Calculated properties

formula; space group; system; measured; theory; remark; result
fluorite-type platinum dialuminide; -; -; volume = 17.20 Å³/atom (diffraction); PET-OMat-S (machine-learned potential); -; volume per atom 17.6 Å^3/atom
LiFeS2; C2/m; -; -; GGA-PBE; doubtful; near-Fermi-level density of states (DOS, window half-width ≈ 0.4 eV) 0.711 states/eV per atom
tungsten titanium silicide WTi3Si4; #25; uniaxial [001] strain of -0.5%; -; r²SCAN; -; "longest center-to-vertex distance in the Si coordination polyhedron 3.014 angstrom; mean lateral strain ε_lat 0.166 %"
GaSe (gallium monoselenide); -; two-dimensional crystal; -; HSE06@PBE; -; electron affinity χ 3.45 eV
NaLiClI; #123; -; -; GGA-PBEsol; -; "lattice parameter a 4.037 angstrom; c lattice constant 6.064 angstrom; density 3.231 g/cm³; mean distance to the closest neighbouring atom 2.855 angstrom"
C54 TiSi2; Fddd; -1.5% uniaxial strain along [100]; "TiSi2 (Fddd): a = 4.8, b = 8.27, c = 8.55 Å (quoted from Rosenkranz and Frommeyer, on the paper's own axes); unstrained TiSi2 (orthorhombic, Fddd): density = 4.15 g/cm³"; GGA-PBE; -; "lattice parameter a 4.737 angstrom; lattice parameter b 8.272 angstrom; c lattice constant 8.611 angstrom; density 4.096 g/cm³; mean distance to the closest neighbouring atom 2.543 angstrom; minimum distance from Ti to its nearest neighbors 2.561 angstrom"
GeHf3O8; #65; -; -; GGA-PBE; -; volume per atom 12.0 Å^3/atom
AuCuHgI4; P222; -; -; MACE-MPA-0 (machine-learned potential); -; enthalpy of formation -0.31 eV atom⁻¹